When Hf₂Zr₄CN₅ (#47) is calculated with DFT (r2SCAN), the unit-cell parameter a is 3.247 Å, the b-axis lattice constant is 4.576 Å and the c is 9.755 Å.
When K₂AgCuTe₂ (#187) is calculated with DFT (r2SCAN), the unit-cell parameter a is 4.637 Å and the c is 9.810 Å.
In experiments on MoPt (Pmma), a = 4.475, b = 2.729, c = 4.914 Å (on the paper's own axes). In experiments on MoPt (phase not stated), the density is 15.7 g/cm³ (approximate). When B19 MoPt is calculated with DFT (r2SCAN), the unit-cell parameter a is 4.481 Å, the b-axis lattice constant is 2.732 Å, the c is 4.956 Å, the density is 15.93 g/cm^3, the mean distance to the closest neighbouring atom is 2.732 Å and the mean separation ⟨d⟩ between molybdenum and its 12 closest neighbors is 2.779 Å.
When Zn at the Au position in Pt₃Au (#65) (1/8 substitution) is calculated with DFT (r2SCAN), the unit-cell parameter a is 5.602 Å, the b-axis lattice constant is 8.016 Å, the c is 2.796 Å, the mean dopant-site bond length (CN = 12) is 2.769 Å and the lattice volume change on a per-atom basis is -0.782 %.
We ran DFT (r2SCAN) on Se at the Cu position in T′-lanthanum cuprate (#139) (1/5 substitution) and found that its unit-cell parameter a is 4.011 Å, its c is 12.65 Å, its mean dopant-site bond length (CN = 4) is 2.109 Å and its lattice volume change on a per-atom basis is 1.194 %.
We ran DFT (r2SCAN) on GaBP₂ (#26) and found that its unit-cell parameter a is 3.472 Å, its b-axis lattice constant is 6.176 Å and its c is 5.822 Å.
When Ba at the Rb position in Rb₂NaCrF₆ (#225) (1/6 substitution) is calculated with DFT (r2SCAN), the unit-cell parameter a is 8.419 Å, the mean dopant-site bond length (CN = 12) is 2.884 Å and the lattice volume change on a per-atom basis is 0.924 %.
When Ti₄V₂C₃N₃ (#156) is calculated with DFT (r2SCAN), the unit-cell parameter a is 2.987 Å and the c is 14.63 Å.
We ran DFT-PBEsol on O at the N position (site 5 of 7) in In₂Ga₆N₇Sb (#6) (1/14 substitution) and found that its unit-cell parameter a is 5.306 Å, its b-axis lattice constant is 3.183 Å, its c is 13.56 Å, its mean dopant-site bond length (CN = 4) is 2.094 Å and its lattice volume change on a per-atom basis is -0.188 %.
We ran r²SCAN+rVV10 on Si at the Sn position (3-fold site) in tritin tetroxide (Sn₃O₄) (#14) (1/12 substitution) and found that its unit-cell parameter a is 8.024 Å, its b-axis lattice constant is 4.781 Å, its c is 5.725 Å, its mean dopant-site bond length (CN = 3) is 1.743 Å and its lattice volume change on a per-atom basis is -3.077 %.
When AcCuOSe (P4/nmm) is calculated with hybrid DFT (HSE06), the unit-cell parameter a is 4.166 Å, the c is 9.001 Å, the density is 8.196 g/cm^3, the mean distance to the closest neighbouring atom is 2.494 Å and the mean separation ⟨d⟩ between selenium and its 4 closest neighbors is 2.537 Å.
We ran DFT (r2SCAN) on NiNbO4 (C2/m) and found that its unit-cell parameter a is 11.88 Å, its b-axis lattice constant is 3.931 Å, its c is 6.415 Å, its density is 5.004 g/cm^3, its mean distance to the closest neighbouring atom is 1.845 Å and its conventional-cell β is 107.1 degrees.
We ran r²SCAN+D3(BJ) on TaSn₂S₄Se₂ (#164) and found that its unit-cell parameter a is 3.619 Å and its c is 18.12 Å.
When Si at the O position (site 3 of 3) in Ba₅Ta₄O₁₅ (#164) (1/15 substitution) is calculated with DFT (r2SCAN), the unit-cell parameter a is 5.990 Å, the c is 12.23 Å, the average distance from the dopant site to its nearest neighbor is 2.540 Å and the lattice volume change on a per-atom basis is 7.302 %.
When Pd at the Cu position in cupric oxide (CuO) (#131) (x_Pd = 12.5%) is calculated with DFT (r2SCAN), the unit-cell parameter a is 2.917 Å, the c is 5.152 Å, the mean dopant-site bond length (CN = 4) is 2.020 Å and the lattice volume change on a per-atom basis is 2.123 %.
When Fe at the S position (site 1 of 3) in zirconium trisulfide (ZrS₃) (#11) (x_Fe = 2.78%) is calculated with r²SCAN+rVV10, the unit-cell parameter a is 5.141 Å, the b-axis lattice constant is 3.642 Å, the c is 9.001 Å, the average distance from the dopant site to its nearest neighbor is 2.247 Å and the lattice volume change on a per-atom basis is -0.162 %.
When Bi at the Ge position in SrCu₂GeSe₄ (#40) (1/4 substitution) is calculated with DFT (r2SCAN), the unit-cell parameter a is 10.88 Å, the b-axis lattice constant is 10.78 Å, the c is 6.675 Å, the mean dopant-site bond length (CN = 4) is 2.737 Å and the lattice volume change on a per-atom basis is 2.352 %.
We ran DFT (r2SCAN) on Ga at the Al position in cubic double perovskite strontium aluminum niobate (1/4 substitution) and found that its unit-cell parameter a is 7.813 Å, its mean dopant-site bond length (CN = 6) is 1.954 Å and its lattice volume change on a per-atom basis is 1.003 %.
When Rh at the vanadium position in VPd₃ (#221) (1/8 substitution) is calculated with DFT (r2SCAN), the unit-cell parameter a is 3.882 Å, the mean dopant-site bond length (CN = 12) is 2.765 Å and the lattice volume change on a per-atom basis is -0.001 %.
When Cs substituting for K (site 2 of 2) in K2Cu2GeS4 (P2/c) (1 in 8) is calculated with DFT (r2SCAN), the unit-cell parameter a is 7.163 Å, the b-axis lattice constant is 5.379 Å, the c is 11.14 Å, the mean dopant-site bond length (CN = 18) is 3.669 Å and the lattice volume change on a per-atom basis is 2.068 %.
When Ni at the Co position (next to 4 Sc and 4 Zr) in Sc₂ZrCo₃ (#164) (1/18 substitution) is calculated with DFT-PBEsol, the unit-cell parameter a is 4.393 Å, the c is 10.75 Å, the mean dopant-site bond length (CN = 8) is 2.712 Å and the lattice volume change on a per-atom basis is 0.141 %.
We ran DFT (r2SCAN) on HfNbAu (#129) and found that its unit-cell parameter a is 3.452 Å and its c is 9.459 Å.
When Ba₂CaCr₂O₆ (#139) is calculated with DFT (r2SCAN), the unit-cell parameter a is 3.919 Å and the c is 20.15 Å.
We ran DFT (r2SCAN) on Al₃P₂As (#115) and found that its unit-cell parameter a is 3.921 Å and its c is 16.63 Å.